compound & space group & system & theory & remark & result & experiment \\
\hline
B1 BaO & - & - & PBE+D3 & - & TO phonon frequency at Γ 87.7 cm⁻¹ & zone-centre TO phonon 4.32 THz (rock salt, 300 K, inelastic neutron scattering) \\
CsCuS$_{6}$ & P-1 & at the r2SCAN+rVV10 geometry & r2SCAN+rVV10 with independent particles and HSE06's gap, where absorption reaches 1 per μm & by direct transitions alone, 0.23 eV above the indirect gap & calculated optical gap 2.09 eV & band gap 2.2 eV \\
Tl$_{6}$SeI$_{4}$ & P4/mnc & - & DFT-PBEsol & - & unit-cell edge length c 9.619 angstrom & a = 9.178, c = 9.675 Å (diffraction) \\
In$_{4}$Se$_{3}$ & Pnnm & - & r2SCAN0 & - & Debye temperature T$_{D}$ 185 K & Debye temperature 198 K (from elastic constants, ultrasonic pulse-echo) \\
ferroelectric NaNO$_{2}$ & - & - & vdW-DF2 & - & V/N 13.5 A^3/atom & volume 13.00 Å³/atom (30 K, diffraction) \\
Heusler Ru2MnSi & Fm-3m & - & rVV10 & - & Mn spin moment 2.86 μ_B & - \\
grossite CaAl$_{4}$O$_{7}$ & - & - & vdW-DF-cx & - & lattice parameter along the a axis 12.872 angstrom; lattice constant b 8.914 angstrom; unit-cell edge length c 5.457 angstrom; crystallographic angle β 106.37 ° & a = 12.894, b = 8.89, c = 5.449 Å (powder, X-ray diffraction, on the paper's own axes) \\
L12 FePt$_{3}$ & Pm-3m & - & r2SCAN+rVV10 & - & V/N 14.5 A^3/atom & volume 14.42 Å³/atom (diffraction) \\